Calculated properties

- Ga3P4 [P63/mmc]: r2SCAN+rVV10 crystallographic density Dx 4.01 g cm⁻³, E_hull (compound itself excluded from the hull) 329 meV atom⁻¹, energy of cohesion 3.44 eV atom⁻¹, density of states at the Fermi level 0.22 per eV per atom
- orthorhombic Hf2Co2H [Cmce]: DFT (PBEsol) formation energy -0.4 eV atom⁻¹
- orthorhombic La3Sn [Pnma], non-spin-polarized: DFT (r2SCAN) mean atomic volume 36 Å³/atom; vs measured: La3Sn (Pm-3m): volume = 33.65 Å³/atom (diffraction)
- rhombohedral K3Ag3As2 [R-3m]: GLLB-SC calculated Eg,dir − Eg (GLLB-SC) 0.00 eV
- SrMg5Ge3 [Pnma]: DFT (r2SCAN) crystallographic density Dx 3.58 g cm⁻³, E_hull (compound itself excluded from the hull) 21 meV atom⁻¹, energy of cohesion 2.87 eV atom⁻¹, density of states at the Fermi level 0.11 per eV per atom
- monoclinic Hf2Mn4Zn3C3 [C2/m]: DFT (r2SCAN) mean atomic volume 12 Å³/atom
- MoRh8 [P-6m2]: DFT (r2SCAN) mean atomic volume 14 Å³/atom
- tetragonal PrMn2Si2 [I4/mmm], (105) surface: DFT (r2SCAN) electron work function 3.6 eV
- orthorhombic MnC6O2N10H8 [Aea2]: r2SCAN+rVV10 crystallographic density Dx 2.01 g cm⁻³, E_hull (compound itself excluded from the hull) 203 meV atom⁻¹, energy of cohesion 4.73 eV atom⁻¹
- tetragonal FeGaGe2 [I4/mmm]: DFT (r2SCAN) largest site-resolved magnetic moment 2.24 μB, Js 0.00 T, absolute spin polarisation at the Fermi level 0.00 %, ferromagnetic stabilization energy relative to the lowest competing magnetic order -103 meV per magnetic atom
- monoclinic CoGaAl2 [C2/m], non-spin-polarized: DFT (r2SCAN) crystallographic density Dx 5.31 g cm⁻³, energy of cohesion 4.00 eV atom⁻¹, density of states at the Fermi level 0.21 per eV per atom
- ringwoodite (Mg2SiO4): diffusion Monte Carlo on cohesion (with LDA's fixed nodes, against r2SCAN+rVV10) DMC correction to the cohesive energy -0.18 eV atom⁻¹